Computed values

[r2SCAN+U+rVV10] FeSn2(BO3)2 (space group C2/m): largest spin moment within a sphere = 3.46 μB
[DFT (r2SCAN)] RbTcO3 (space group P-1): largest spin moment within a sphere = 0.35 μB
[r2SCAN+U] Pb2VO(PO4)2 (space group P2_1/c): largest spin moment within a sphere = 0.72 μB, best other order less best altermagnet = -0.1 meV per magnetic atom [experimental value: ordered moment 0.68 μB (monoclinic layered vanadophosphate, for V, 1.5 K, single crystal neutron diffraction)]
[r2SCAN+rVV10] La3FeBi (space group Amm2): largest spin moment within a sphere = 2.14 μB
[r2SCAN+rVV10] C6H4FeN3O4S (space group P-1): largest spin moment within a sphere = 1.26 μB
[DFT (r2SCAN)] MnRh5Pt2 (space group I4/mmm): largest spin moment within a sphere = 3.64 μB
[r2SCAN+U+rVV10] CoC2O4·2H2O (space group C2/c): largest spin moment within a sphere = 2.64 μB
[DFT (r2SCAN)] Mg2MnPd8 (space group C2/m): largest spin moment within a sphere = 4.21 μB